r²SCAN run on (0 0 1) SmOsGe surface [I4/mmm, No. 139] finished: workfunction = 2.83 eV
r2SCAN+rVV10 run on (1 0 1) CsW2ReTe3 surface [P2_1/m, No. 11] finished: workfunction = 2.97 eV
r²SCAN run on Hf2Sn [C2/m], (11-1) surface finished: workfunction = 4.19 eV
r²SCAN run on (0001) Co2AgTe surface [P-3m1, No. 164] finished: workfunction = 4.54 eV
r²SCAN run on (1 0 1) TaWSi4 surface [P4/mmm, No. 123] finished: workfunction = 5.04 eV
r²SCAN run on (10-10) La2Th3Ge3C surface [P6_3/mcm, No. 193] finished: workfunction = 3.79 eV
r²SCAN run on (0 0 1) CaPdAl6 surface [P4/mmm, No. 123] finished: workfunction = 3.43 eV
GGA-PBEsol run on (0001) Th2GeTe surface [R-3m, No. 166] finished: workfunction = 4.27 eV
r²SCAN run on (10-10) Ta3IrAl2 surface [P6/mmm, No. 191] finished: workfunction = 4.46 eV
r²SCAN run on (1 0 0) Cu2NiO4 surface [C2/m, No. 12] finished: workfunction = 6.03 eV
r²SCAN run on (11-21) Hf2Mo3N6 surface [P6_3/mcm, No. 193] finished: workfunction = 3.68 eV
r2SCAN+rVV10 run on (0001) Nb5S8 surface [P312, No. 149] finished: workfunction = 6.18 eV
r²SCAN run on Fe2As [Amm2], (120) surface finished: workfunction = 4.49 eV
r²SCAN run on (0001) VRu3Ir3 surface [P6_3/m, No. 176] finished: workfunction = 5.16 eV
r²SCAN run on (2 2 1) Ta2C surface [Pbcn, No. 60] finished: workfunction = 3.29 eV
r2SCAN+rVV10 run on (0001) TiTe2 surface [R-3m, No. 166] finished: workfunction = 5.00 eV [lab value: TiTe2 (1T-CdI2 type, P-3m1): work function = 5.5 eV ((001) face, very-low-energy electron diffraction)]
r²SCAN run on (11-20) KPt5 surface [P6/mmm, No. 191] finished: workfunction = 4.33 eV
r²SCAN run on (5 1 1) W8MnAl surface [Cmmm, No. 65] finished: workfunction = 4.85 eV
r²SCAN run on BaPd2Sn [Pmmn], (001) surface finished: workfunction = 1.85 eV
r²SCAN run on Sm3BCN4 [Imm2], (100) surface finished: workfunction = 3.46 eV
r²SCAN run on (1 0 1) TaRuSi surface [Pnma, No. 62] finished: workfunction = 4.42 eV
r2SCAN+rVV10 run on (10-10) Ni3In surface [P6_3/mmc, No. 194] finished: workfunction = 4.45 eV
r²SCAN run on (0 0 1) Cs2Nb5O8 surface [P4/mmm, No. 123] finished: workfunction = 1.69 eV
r2SCAN+D4 run on (10-12) Sc2TaS6 surface [P-31m, No. 162] finished: workfunction = 6.11 eV
r2SCAN+rVV10 run on (1 1 2) Ba5Ge3O surface [P4/ncc, No. 130] finished: workfunction = 1.96 eV
r²SCAN run on (0 1 3) YPd4Cu6Au2 surface [Immm, No. 71] finished: workfunction = 4.44 eV
r²SCAN run on (11-20) Li3Ta8Ir8Al3Sn3Ge2 surface [R3m, No. 160] finished: workfunction = 3.82 eV
r²SCAN run on (1 0 0) MoZn12 surface [Im-3, No. 204] finished: workfunction = 4.40 eV
r²SCAN run on (1 1 2) Fe4N3 surface [I4/mmm, No. 139] finished: workfunction = 5.80 eV
r²SCAN run on Ti2PtAuBN [P-3m1], (0001) surface finished: workfunction = 5.03 eV
r²SCAN run on Ni2IrPt2 [R-3m], (0001) surface finished: workfunction = 5.11 eV
GGA-PBEsol run on (3 2 1) KNi2P4 surface [I4/mmm, No. 139], non-spin-polarized finished: workfunction = 3.97 eV